Calculated properties

As measured, C10O10Re2 (C2/c) has b = 7.119 Å (X-ray diffraction, on the paper's own axes). Within r2SCAN+rVV10, C10O10Re2 (space group C2/c, monoclinic) is found to have a D_calc of 3.198 g/cm^3, a nearest-neighbor distance averaged over all atoms of 1.216 Å, an a of 17.32 Å, a b of 6.791 Å, a cell parameter along the c axis of 14.16 Å and a conventional unit cell angle β of 125.6 degrees.
Within rev-vdW-DF2, NbHf4N4 (space group I4/m, tetragonal) is found to have an average volume per atom of 12.5 Å³ per atom.
Zn4MgSe2Te3 (space group R3m, rhombohedral) was studied in DFT (PBEsol), where its average electron effective mass equals 0.10 m₀.
Within HISS, C10F8 (space group P21/c, monoclinic) (+2.4% [010] uniaxial strain, lateral dimensions fixed) (remark: doubtful) is found to have an average electron effective mass of 7.37 m₀.